DFT results

* Al2 Bi1 O5 in No. 62: r²SCAN+rVV10 V/N 10.7 Å³/atom
* As4 Ba1 Ge2 Rh2 in No. 140: r2SCAN V/N 20.0 Å³/atom
* Al2O3 in Pbcn: r2SCAN V/N 8.3 Å³/atom; vs measured: Al2O3 (R-3c): volume 8.49 Å³/atom (298 K, diffraction)
* Au2 In1 La1 O4 in No. 2: r2SCAN V/N 16.8 Å³/atom
* Ba3Cu2Ga in Cmcm: r2SCAN V/N 32.8 Å³/atom
* Ag2 O5 Pt1 Zr1 in No. 12: r2SCAN V/N 13.7 Å³/atom
* B6 Co2 Fe1 Mo6 in No. 71: r2SCAN V/N 10.2 Å³/atom
* Si3 V4 Zn1 in No. 188: r2SCAN V/N 13.4 Å³/atom